First-principles data

Q: What does r2SCAN+rVV10 give for the (010) surface of Li3SbNi2O6 (C2/m) (4.5 Å film)?
A: The VBM depth below vacuum is 5.17 eV.

Q: What does r2SCAN+rVV10 give for a Cu-for-Cr substitution (CuCr) in tetragonal Nb6MoCr (I4/mmm) (1 in 4)?
A: The substitutional energy is -0.16 eV.

Task: estimate the HISS result for a (110)-oriented surface of orthorhombic TlPS3 (Immm) (5.1 Å film).
Answer: VBM depth below vacuum 6.67 eV

Task: estimate the TASK result for monoclinic LaAlTaNbO8 (P2) (remark: doubtful).
Answer: hole effective mass (harmonic mean over directions) 1.348 m_e

Q: What does optB86b-vdW give for hexagonal Pt2B (P6_3/mmc)?
A: The D(E) averaged from about 0.4 eV below to about 0.4 eV above E_F is 0.505 states/eV per atom.

Q: What does HSE12s+SOC give for a (100)-oriented surface of tetragonal YNi2Al2 (I4/mmm) (3.9 Å film) (remark: doubtful: it includes the strain energy of another functional's geometry)?
A: The E_surf is 1.67 J/m^2.

Q: What does DFT-r2SCAN give for a Se-for-S substitution (SeS) in a sheet of YSI (1 in 12)?
A: The VBM depth below vacuum is 6.92 eV.

Q: What does DFT-r2SCAN give for neutral C at an interstitial site (C_i) in tetragonal La2H5 (I4_1/amd) (28-atom cell)?
A: The maximum atomic displacement in the host lattice is 0.283 angstrom.

Task: estimate the SOGGA result for tetragonal BaAu2AlSn (P4/nmm).
Answer: D(E) averaged from about 0.4 eV below to about 0.4 eV above E_F 0.487 states/eV per atom

Task: estimate the DFT-HSE06 result for a Mg-for-Cu substitution (MgCu) (site 2 of 2) in trigonal Ni2Ag2Cu2Al9 (P3m1) (1 in 6).
Answer: substitutional energy 1.69 eV

Task: estimate the r2SCAN+D3(BJ)-ATM result for monoclinic ordered Ca2IrRhAl0.5Ga0.5 (C2).
Answer: formation energy from the elements -0.66 eV atom⁻¹

Task: estimate the DFT-PBEsol result for a neutral Zn vacancy defect (VZn) in triclinic LaZnGa3 (P-1) (30-atom cell).
Answer: D(E) averaged from about 0.4 eV below to about 0.4 eV above E_F 0.339 states/eV per atom

Task: estimate the DFT-PBEsol result for rhombohedral ZnAlAsSe (R3m).
Answer: frequency of the lowest Γ-point optical mode (negative values denote imaginary frequencies) 61.39 cm^-1, mean electronic dielectric constant ε_∞ 8.456 and directionally averaged long-wavelength refractive index 2.908

Task: estimate the MACE-MPA-0 (machine-learned potential) result for monoclinic CoNi3Cu10 (C2).
Answer: aggregate shear-wave velocity V_S 2.524 km/s and θ_D^el 371.5 K

Task: estimate the DFT-PBEsol result for a neutral Ba vacancy (site 1 of 2) in Ba8Sb5Te (I-4) (28-atom cell, from the pure elements).
Answer: formation energy E_f 3.63 eV

Task: estimate the AM05 result for Bi substituting for Pb (7-fold site) in Pb3Zr2TiO9 (Cm) (1 in 9) (remark: doubtful: the moment doesn't fit the electron count, so bands are partly filled on this k-mesh).
Answer: net magnetic moment of the simulation cell (spin only) 0.665 μ_B and largest local spin magnetic moment μ_spin 0.343 μ_B

Task: estimate the DFT (LDA) result for a neutral Se vacancy defect (VSe) (site 3 of 3) in trigonal HfSn2Se6 (P-3m1) (36-atom cell, from the pure elements) (remark: doubtful: it includes the strain energy of another functional's geometry).
Answer: formation energy E_f 1.33 eV

Q: What does r2SCAN+rVV10+SOC give for a (11-20)-oriented surface of rhombohedral Sc2SbS (R-3m) (9.5 Å film) (remark: doubtful: it includes the strain energy of another functional's geometry)?
A: The E_surf is 1.13 J/m^2.

Task: estimate the WC result for tetragonal Ti3Sn (I4/mmm).
Answer: D(E) averaged from about 0.2 eV below to about 0.2 eV above E_F 1.167 states/eV per atom and ⟨v_F⟩ 2.209 10⁵ m/s

Task: estimate the DFT-r2SCAN result for a (110)-oriented surface of cubic ZrNbRu2 (Fm-3m) (4.5 Å film).
Answer: vacuum work function 4.05 eV

Task: estimate the DFT-PBEsol result for a neutral Y interstitial (Y_i) in monoclinic La5YAs6 (C2/m) (36-atom cell).
Answer: D(E) averaged from about 0.4 eV below to about 0.4 eV above E_F 0.246 states/eV per atom

Q: What does DFT-r2SCAN give for a (010)-oriented surface of monoclinic RuSbAs (P2_1/c) (9.6 Å film)?
A: The average distance from each atom to its closest neighbor is 2.485 angstrom, the separation of the film's two opposite outermost atomic planes is 8.417 angstrom and the shortest interatomic contact is 2.347 angstrom.

Q: What does HISS give for a (100)-oriented surface of triclinic RbBi2Br7 (P-1) (14.7 Å film)?
A: The calculated minimum direct energy gap is 3.550 eV.

Q: What does DFT-PBEsol give for orthorhombic ordered In0.6Ga0.4As0.6Sb0.4 (Imm2)?
A: The atomic volume is 28.3 Å³ per atom.

Task: estimate the DFT-PBEsol result for trigonal Nb2Mo2Co3 (P3m1).
Answer: θ_D^el 522.9 K

Q: What does DD-PBE0 give for orthorhombic Ag3PS4 (Pmn2_1)?
A: The calculated largest energy gap near the Fermi level is 2.213 eV and the calculated ε(lowest unoccupied) − ε(highest occupied) is 2.213 eV.
Measurements on it find a band gap of 2.43 eV (powder, diffuse reflectance).

Q: What does HSEsol give for the (10-10) surface of LaNi2Ga (P63/mmc) (7.2 Å film) (remark: doubtful: it includes the strain energy of another functional's geometry)?
A: The E_surf is 1.66 J/m^2.

Q: What does HSEsol give for a (11-20)-oriented surface of rhombohedral InGa4N2As3 (R3m) (3.7 Å film)?
A: The VBM depth below vacuum is 5.96 eV.

Q: What does DFT-HSE06 give for orthorhombic ordered VZn0.5Hg1.5Ga (Fmmm)?
A: The D(E) averaged from about 0.4 eV below to about 0.4 eV above E_F is 0.268 states/eV per atom, the G_VRH is 49.25 GPa, the Young's modulus (Voigt–Reuss–Hill average) is 129.4 GPa, the highest Γ-point phonon frequency of the simulation cell is 236.0 cm^-1, the alloy formation enthalpy from the P4/mmm parent compounds VZn2Ga and VHg2Ga is 21.96 meV atom⁻¹ and the ν (Hill average) is 0.314.

Task: estimate the HISS result for the (110) surface of CaPtAs (Pmc21) (11.7 Å film).
Answer: calculated minimum direct energy gap 0.682 eV

Q: What does DFT-HSE06 give for tetragonal DyVO4 (I4_1/amd)?
A: The net magnetic moment μ is 0.83 Bohr magnetons per atom.

Q: What does SCAN give for a (11-20)-oriented surface of rhombohedral ordered Mg0.8Cd0.2Te (R3m) (9.1 Å film)?
A: The VBM depth below vacuum is 5.93 eV.